Calculated properties

| Formula | Symmetry | Case | Theory | Remark | Result | expt. |
|---|---|---|---|---|---|---|
| Nb4SiC2P | P-6m2 | - | AM05 | - | DOS within ~0.2 eV of E$_F$ 0.370 states/eV per atom | - |
| orthorhombic NaO$_3$ | Imm2, No. 44 | - | r2SCAN | - | lowest zone-centre optic mode frequency (negative when imaginary) 174.3 1/cm | - |
| Sr2PbO4-type Cd$_2$SnO$_4$ | - | +1.2% biaxial strain parallel to (100) | evGW@r²SCAN | - | calculated min. direct gap 1.933 eV | - |
| Nb2CrFe | Fm-3m | - | PBEsol | - | lowest zone-centre optic mode frequency (negative when imaginary) 226.4 1/cm | - |
| rhombohedral YInSe$_3$ | R3c, No. 161 | - | SevenNet-0 (machine-learned potential) | - | mean atomic volume 28 Å³ per atom | - |
| Mg3BeTe4 | P-43m | - | r2SCAN | - | D$_{calc}$ 3.998 g cm⁻³; average nearest-neighbor distance ⟨d$_{NN}$⟩ 2.612 Å; a 6.266 Å; mean bond length at the Be site for 4-fold coordination 2.505 Å; mean bond length at the Mg site for 4-fold coordination 2.790 Å | - |
| trigonal SrMn$_2$Sb$_2$ | P-3m1, No. 164 | - | MS-B86bl | not the ground state; doubtful: it relaxed to a cell whose proportions differ from the given one's by over 8% | mean atomic volume 29 Å³ per atom | - |
| orthorhombic Li$_2$RbPSe$_2$S$_2$ | Fmm2, No. 42 | - | BLYP | - | directional harmonic mean hole mass ⟨1/m$_h$*⟩⁻¹ 1.568 m0 | - |
| hexagonal AgAl$_5$ | P-62m, No. 189 | - | r2SCAN | - | product of resistivity and electron mean free path along the c direction 5.673 10⁻¹⁶ Ω m² | - |
| orthorhombic NbMoS$_4$ | Amm2, No. 38 | - | HSE06+D3(BJ) | without LO-TO splitting | highest phonon wavenumber at q = 0 (without LO–TO splitting) 428 1/cm | - |
| cubic KLuRuH$_6$ | F-43m, No. 216 | - | PET-OMAD-S (machine-learned potential) | without LO-TO splitting | highest phonon wavenumber at q = 0 (without LO–TO splitting) 1833 1/cm | - |
| trigonal ordered Mg$_{0.25}$Zn$_{0.75}$S$_{0.625}$Se$_{0.375}$ | P3m1, No. 156 | - | PBEsol | without LO-TO splitting | highest phonon wavenumber at q = 0 (without LO–TO splitting) 370 1/cm | - |
| TaWSe3S | Pm | +1.5% biaxial strain in the (001) plane, other dimensions held | r²SCAN+D3(BJ) | - | average nearest-neighbor distance ⟨d$_{NN}$⟩ 2.500 Å; minimum first-shell coordination distance d$_{min}$ of Ta 2.445 Å; maximum distance from Ta to its first-shell neighbors 2.587 Å | - |
| Al2B3N5 | I-4m2 | at 4 GPa | r²SCAN+D4 | - | lowest zone-centre optic mode frequency (negative when imaginary) 221.9 1/cm; mean electronic dielectric constant ε$_∞$ 4.504; directionally averaged long-wavelength refractive index 2.122; Δn (n$_e$ − n$_o$) -0.015 | - |
| monoclinic AlNbO$_4$ | P2$_1$/c, No. 14 | - | PBEsol | without LO-TO splitting | highest phonon wavenumber at q = 0 (without LO–TO splitting) 848 1/cm | - |
| trigonal CaMg$_2$Bi$_2$ | P-3m1, No. 164 | 1 GPa | r2SCAN | - | lowest zone-centre optic mode frequency (negative when imaginary) 60.33 1/cm; average lattice thermal conductivity at 300 K 5.777 W m⁻¹ K⁻¹; κ$_L$ (⊥ c, 300 K) 5.742 W m⁻¹ K⁻¹; κ$_{ph}$ ∥ c at 300 K 5.845 W m⁻¹ K⁻¹; average κ$_L$ at 300 K (isotopically pure) 5.810 W m⁻¹ K⁻¹ | CaMg2Bi2 (P-3m1) at ambient pressure: thermal conductivity 2.9 W/(m K) (polycrystal, 302 K, less the electrons' part) |